{"compound": "Ag6Cr2O8BrCl", "space_group": "P4mm", "method": "LDA", "remark": "doubtful", "mean electronic relative permittivity": 7.885, "long-wavelength refractive index (mean over directions)": 2.808}
{"compound": "Cu3VSeS3", "space_group": "R3m, No. 160", "method": "PBE", "mean electronic relative permittivity": 7.359, "long-wavelength refractive index (mean over directions)": 2.713}
{"compound": "Ti4Pt4Si3Ge", "space_group": "P-43m, No. 215", "method": "PBEsol", "remark": "doubtful", "mean electronic relative permittivity": 18.29, "long-wavelength refractive index (mean over directions)": 4.277}
{"compound": "ordered In0.5Ga0.5Se", "space_group": "Pmn21, No. 31", "method": "PBEsol", "remark": "doubtful", "mean electronic relative permittivity": 13.84, "long-wavelength refractive index (mean over directions)": 3.721}
{"compound": "CaCdSn2O6", "space_group": "R3, No. 146", "method": "PBE", "mean electronic relative permittivity": 4.398, "long-wavelength refractive index (mean over directions)": 2.097}
{"compound": "Li4Zn4AsP3", "space_group": "P-43m", "method": "r²SCAN", "mean electronic relative permittivity": 9.080, "long-wavelength refractive index (mean over directions)": 3.013, "birefringence (extraordinary less ordinary index)": 0.000}
{"compound": "SiGe2N4", "space_group": "P21/m, No. 11", "method": "PBEsol", "mean electronic relative permittivity": 4.856, "long-wavelength refractive index (mean over directions)": 2.204}
{"compound": "ordered Zr0.5Ti0.5O2", "space_group": "I41/a, No. 88", "method": "PBEsol", "mean electronic relative permittivity": 6.092, "long-wavelength refractive index (mean over directions)": 2.468, "birefringence (extraordinary less ordinary index)": -0.197, "experimental value": "Zr0.5Ti0.5O2 (Pbcn): refractive index = 2.2 (film, at 500 nm)"}
{"compound": "NaLiC2", "space_group": "Imm2", "method": "r²SCAN", "mean electronic relative permittivity": 2.711, "long-wavelength refractive index (mean over directions)": 1.646}
{"compound": "cristobalite-type germanium dioxide", "space_group": "P41212, No. 92", "method": "PBEsol", "mean electronic relative permittivity": 2.960, "long-wavelength refractive index (mean over directions)": 1.720, "birefringence (extraordinary less ordinary index)": -0.008, "experimental value": "GeO2 (P42/mnm): electronic permittivity = 4.4 (along c); GeO2 (amorphous): refractive index = 1.61 (at 587.1 nm); GeO2 (hexagonal, P3121): size of the birefringence = 0.04"}
{"compound": "In2ScAlO6", "space_group": "R3", "method": "PBEsol", "mean electronic relative permittivity": 4.554, "long-wavelength refractive index (mean over directions)": 2.134, "birefringence (extraordinary less ordinary index)": -0.072}
{"compound": "Hf2ZrTiO8", "space_group": "C222", "method": "PBE", "mean electronic relative permittivity": 4.747, "long-wavelength refractive index (mean over directions)": 2.179}
{"compound": "Li9PN2", "space_group": "R-3m, No. 166", "method": "LDA", "mean electronic relative permittivity": 5.825, "long-wavelength refractive index (mean over directions)": 2.414}
{"compound": "ordered Sn0.75Si0.25C", "space_group": "P-43m, No. 215", "method": "PBE", "mean electronic relative permittivity": 9.438, "long-wavelength refractive index (mean over directions)": 3.072, "birefringence (extraordinary less ordinary index)": 0.000}
{"compound": "fergusonite yttrium niobate", "method": "r²SCAN", "mean electronic relative permittivity": 4.469, "long-wavelength refractive index (mean over directions)": 2.114}
{"compound": "ordered Na0.75Li1.25O", "space_group": "P-43m, No. 215", "method": "PBEsol", "mean electronic relative permittivity": 3.035, "long-wavelength refractive index (mean over directions)": 1.742, "birefringence (extraordinary less ordinary index)": 0.000}
{"compound": "Na3YIn2S6", "space_group": "C2/m, No. 12", "method": "PBEsol", "mean electronic relative permittivity": 5.887, "long-wavelength refractive index (mean over directions)": 2.426}
{"compound": "ordered Rb0.25Na0.75F", "space_group": "Pm-3m, No. 221", "method": "PBEsol", "mean electronic relative permittivity": 1.977, "long-wavelength refractive index (mean over directions)": 1.406, "birefringence (extraordinary less ordinary index)": 0.000}
{"compound": "CsTlO", "space_group": "P-1, No. 2", "method": "r²SCAN", "mean electronic relative permittivity": 4.611, "long-wavelength refractive index (mean over directions)": 2.147}
{"compound": "La2ScAlO6", "space_group": "R-3, No. 148", "method": "PBEsol", "mean electronic relative permittivity": 4.978, "long-wavelength refractive index (mean over directions)": 2.231, "birefringence (extraordinary less ordinary index)": -0.071}
{"compound": "Ba4F4BrClI2", "space_group": "I4mm", "method": "r²SCAN", "mean electronic relative permittivity": 3.137, "long-wavelength refractive index (mean over directions)": 1.771, "birefringence (extraordinary less ordinary index)": -0.037}
{"compound": "Ba2ZrTiO6", "space_group": "Fm-3m, No. 225", "method": "PBEsol", "mean electronic relative permittivity": 5.703, "long-wavelength refractive index (mean over directions)": 2.388, "birefringence (extraordinary less ordinary index)": 0.000}
{"compound": "half-Heusler VCoSn", "method": "PBE", "remark": "doubtful", "mean electronic relative permittivity": 32.24, "long-wavelength refractive index (mean over directions)": 5.678}
{"compound": "Li8SeS3", "space_group": "Pm-3m", "method": "PBE", "mean electronic relative permittivity": 3.970, "long-wavelength refractive index (mean over directions)": 1.992, "birefringence (extraordinary less ordinary index)": 0.000}
{"compound": "ScInSi2O7", "space_group": "C2, No. 5", "method": "LDA", "mean electronic relative permittivity": 3.530}
{"compound": "ordered AlP0.75As0.25", "space_group": "Cm, No. 8", "method": "r²SCAN", "mean electronic relative permittivity": 7.543, "long-wavelength refractive index (mean over directions)": 2.747}
{"compound": "ordered AlAs0.75P0.25", "space_group": "P-43m, No. 215", "method": "revPBE+D3(BJ)", "mean electronic relative permittivity": 8.791, "long-wavelength refractive index (mean over directions)": 2.965, "birefringence (extraordinary less ordinary index)": 0.000}
{"compound": "α-cristobalite silica", "method": "PBEsol", "mean electronic relative permittivity": 2.253, "long-wavelength refractive index (mean over directions)": 1.501, "birefringence (extraordinary less ordinary index)": -0.004, "experimental value": "electronic permittivity = 2.202 (along c), refractive index = 1.487 (low-cristobalite, at 589 nm, 298 K, synthetic, mean index, white light, immersion), size of the birefringence = 0.003 (β-cristobalite (low), at 589 nm)"}
{"compound": "ordered Ge0.5Si0.5O2", "space_group": "C2221, No. 20", "method": "PBEsol", "mean electronic relative permittivity": 2.580, "long-wavelength refractive index (mean over directions)": 1.606}
{"compound": "cubic SrSnO3", "space_group": "Pm-3m", "method": "PBE", "remark": "doubtful", "mean electronic relative permittivity": 4.394}
{"compound": "Cs3Rb3Cl3I2Br", "space_group": "Cmm2", "method": "PBEsol", "mean electronic relative permittivity": 3.123}
{"compound": "ScInSe3", "space_group": "P3m1, No. 156", "method": "LDA", "remark": "doubtful", "mean electronic relative permittivity": 9.346}